{"compound": "ferroelectric orthorhombic hafnia(100) surface", "system": "10.4 Å thick", "method": "r2SCAN", "remark": "doubtful: the cells may differ in a second way, such as a distortion that only some of them made, so their differences needn't come from the stated change", "VBM depth below vacuum [eV]": 7.5}
{"compound": "Ge3C", "space_group": "P3m1", "system": "neutral Ge vacancy (site 6 of 6), 32-atom cell", "method": "AM05", "DOS within ~0.4 eV of E_F [states/eV per atom]": 0.175}
{"compound": "ordered KCl0.8I0.2", "space_group": "C2/m, No. 12", "system": "neutral native potassium interstitial, supercell of 30 atoms", "method": "r2SCAN", "remark": "doubtful: the moment doesn't fit the electron count, so bands are partly filled on this k-mesh", "total spin magnetic moment of the cell [μ_B]": 0.557, "largest atomic spin magnetic moment [μ_B]": 0.012}
{"compound": "titanium aluminide", "space_group": "C2/m, No. 12", "system": "vanadium at the titanium position, 1 in every 18 substituted", "method": "r2SCAN", "substitution energy [eV]": 0.6}
{"compound": "Ge3SeS5", "space_group": "C2", "method": "optB88-vdW", "remark": "doubtful: it includes the strain energy of another functional's geometry", "ΔE_mix vs. Fdd2 GeSe2 and Fdd2 GeS2 [meV per atom]": 6.821}
{"compound": "GaAlAsSb", "space_group": "R3m", "method": "PBEsol", "bulk modulus B [GPa]": 61}
{"compound": "rock-salt calcium telluride", "space_group": "Fm-3m, No. 225", "system": "neutral native tellurium interstitial, supercell of 32 atoms", "method": "revPBE+D3(BJ)", "computed width of the largest electronic gap close to E_F [eV]": 1.615, "computed ε(lowest unoccupied) − ε(highest occupied) [eV]": 1.615, "experimental value": "undoped CaTe (Fm-3m): optical gap 4.1 eV"}
{"compound": "InC", "space_group": "Fm-3m, No. 225", "system": "neutral carbon vacancy, 32-atom simulation cell, In-rich chemical potentials", "method": "PET-OMAD-S (machine-learned potential)", "formation enthalpy [eV]": -0.8}
{"compound": "ε-gallium selenide", "method": "LDA", "computed VBM–CBM gap [eV]": 0.5, "experimental value": "band gap 2.0 eV (300 K)"}
{"compound": "VMoN2", "space_group": "P-3m1", "system": "(10-10) surface, 9.6 Å film", "method": "PET-OMAD-S (machine-learned potential)", "surface energy σ [J m⁻²]": 2.0}
{"compound": "Al6P5As", "space_group": "P3m1, No. 156", "system": "neutral phosphorus vacancy (site 2 of 5), supercell of 48 atoms", "method": "LDA", "remark": "doubtful: the moment doesn't fit the electron count, so bands are partly filled on this k-mesh", "total spin magnetic moment of the cell [μ_B]": 0.572, "largest atomic spin magnetic moment [μ_B]": 0.035}
{"compound": "galena (PbS)", "space_group": "Fm-3m", "system": "(110) surface, 8.3 Å film", "method": "PBE", "conduction band minimum below the vacuum level [eV]": 3.2, "experimental value": "PbS (Fm-3m): electron affinity 4.6 eV (300 K)"}
{"compound": "HfZr2Nb3N6", "space_group": "Pm, No. 6", "system": "neutral hydrogen at an interstitial site, 24-atom simulation cell, with respect to the elemental phases", "method": "MACE-MPA-0 (machine-learned potential)", "formation enthalpy [eV]": 0.8}
{"compound": "TiNbC2(110) surface", "space_group": "P4/mmm, No. 123", "system": "4.4 Å thick", "method": "SevenNet-l3i5 (machine-learned potential)", "surface energy σ [J m⁻²]": 1.7}
{"compound": "monoclinic copper germanium sulfide", "method": "PET-OMAD-S (machine-learned potential)", "heat of formation [eV atom⁻¹]": -0.4, "experimental value": "formation enthalpy -213.7 kJ/mol (298 K, EMF)"}
{"compound": "rock-salt niobium monocarbide", "space_group": "Fm-3m, No. 225", "method": "SevenNet-l3i5 (machine-learned potential)", "heat of formation [eV atom⁻¹]": -0.5, "experimental value": "formation enthalpy -141 kJ/mol"}
{"compound": "orthorhombic ruthenium diboride", "system": "neutral native boron interstitial, supercell of 24 atoms", "method": "r2SCAN", "max. displacement of host atoms [Å]": 0.138}
{"compound": "A-type Y2O3", "space_group": "P-3m1", "system": "(0001) surface, 17.7 Å film", "method": "PBE", "VBM depth below vacuum [eV]": 6.3}
{"compound": "ZnSiPAs(010) surface", "space_group": "Cc, No. 9", "system": "3.9 Å thick", "method": "HSE06@PBE", "VBM depth below vacuum [eV]": 6.1}
{"compound": "TiMo3Fe8", "space_group": "P3m1, No. 156", "method": "LDA", "heat of formation [eV atom⁻¹]": -0.2}
{"compound": "ordered Sc0.5Al0.5N", "system": "(11-20)-oriented film, thickness ≈ 8 Å, indexed as {110} in the underlying cubic cell, Ga substituted for the outermost Al", "method": "PBEsol", "average nearest-neighbour interatomic distance [Å]": 2.046, "thickness d from the bottommost to the topmost atom [Å]": 6.138, "first-neighbor distance from a substitutional site to the film's host atoms [Å]": 2.018}
{"compound": "ordered Cd0.5Zn0.5Te(11-20) surface", "space_group": "R3m, No. 160", "system": "8.9 Å thick", "method": "PBE", "remark": "doubtful: it includes the strain energy of another functional's geometry", "surface energy σ [J m⁻²]": 0.2}
{"compound": "Ba2LaSbO6", "space_group": "R-3, No. 148", "method": "HSE06", "computed width of the largest electronic gap close to E_F [eV]": 5.854, "computed ε(lowest unoccupied) − ε(highest occupied) [eV]": 5.854}
{"compound": "MnFeB2", "system": "(100) film, about 7 Å thick (on the ordered crystal's own axes), with Os for the outermost Fe", "method": "r2SCAN", "vacuum work function [eV]": 4.9}
{"compound": "D0a NbNi3", "system": "molybdenum at the niobium position, 1 in every 8 substituted", "method": "PBEsol", "DOS within ~0.4 eV of E_F [states/eV per atom]": 0.685}
{"compound": "PdAu", "space_group": "R-3m, No. 166", "method": "EAM (force field)", "average volume per atom [Å^3/atom]": 16}
{"compound": "Li4RhH4", "space_group": "I4/m, No. 87", "system": "palladium at the rhodium position, 1 in every 4 substituted", "method": "PBEsol", "DOS within ~0.4 eV of E_F [states/eV per atom]": 0.129}
{"compound": "ordered In0.5Al0.5P0.25Sb0.75", "space_group": "R3m, No. 160", "system": "germanium at the phosphorus position, 1 in every 4 substituted", "method": "r2SCAN", "DOS within ~0.4 eV of E_F [states/eV per atom]": 0.146}
{"compound": "gallium phosphide(110) surface", "system": "9.7 Å thick", "method": "PBE", "surface energy σ [J m⁻²]": 0.8, "experimental value": "surface energy 1.9 J/m² (zinc-blende, (110) face)"}
{"compound": "Al4BAs5", "space_group": "Cm, No. 8", "system": "neutral arsenic vacancy (site 3 of 5), supercell of 30 atoms", "method": "PBEsol", "remark": "doubtful: the moment doesn't fit the electron count, so bands are partly filled on this k-mesh", "total spin magnetic moment of the cell [μ_B]": 0.502, "largest atomic spin magnetic moment [μ_B]": 0.026}
{"compound": "ordered Cd0.5Zn0.5Se", "space_group": "P3m1, No. 156", "system": "iodine at the selenium position (next to 3 Cd and 1 Zn), 1 in every 18 substituted", "method": "PBE", "unit-cell parameter a [Å]": 4.231, "cell length c [Å]": 7.012, "average distance from the dopant site to its 4 nearest neighbors [Å]": 2.961, "atomic volume change ΔΩ/Ω_0 [%]": 2.657}
{"compound": "Sr2FeO3Cl", "space_group": "P4/nmm", "system": "(100) surface, 5.8 Å film", "method": "PBEsol", "remark": "not the ground state", "vacuum work function [eV]": 3.2}